## rhombohedral CrNb3Zr2 [R-3m, no. 166]
r2SCAN meta-GGA results
theoretical density: 7.529 g/cm³
average nearest-neighbor distance: 2.765 angstrom
a-axis lattice constant: 5.626 angstrom
lattice parameter c: 12.39 angstrom
average Nb-site bond length (12 nearest neighbors): 2.954 angstrom

## monoclinic Ag2CoY8 [C2/m, no. 12], +0.75% uniaxial strain along [001]
DFT (PBEsol) results
volume: 25.6 Å^3/atom

## orthorhombic Nb5P6Ta [Amm2, no. 38], -3% biaxial strain in the (100) plane
PET-MAD-S 1.6 (machine-learned potential) results
strain energy: 25.45 meV atom⁻¹
average in-plane stress (tensile positive): -8.944 GPa

## trigonal C7SiSn8 [P3m1, no. 156], at 2 GPa
rev-vdW-DF2 results
volume: 17.2 Å^3/atom

## cubic perovskite potassium niobate, +1% uniaxial strain along [001]
vdW-DF-C09 results
volume: 12.8 Å^3/atom
measured: unstrained KNbO3 (P4mm): volume = 12.98 Å³/atom (diffraction)

## tetragonal HfMg2Pb [P4/mmm, no. 123]
HSEsol results
calculated band gap: 0.00 eV

## trigonal MnO6SSr [P312, no. 149]
HSE06 hybrid DFT results
net magnetization: 0.33 μ_B/atom

## SnSi4 [I-4m2], -1% biaxial strain in the (001) plane
GFN1-xTB (tight binding) results
strain energy: 1.662 meV atom⁻¹
average in-plane stress (tensile positive): -1.108 GPa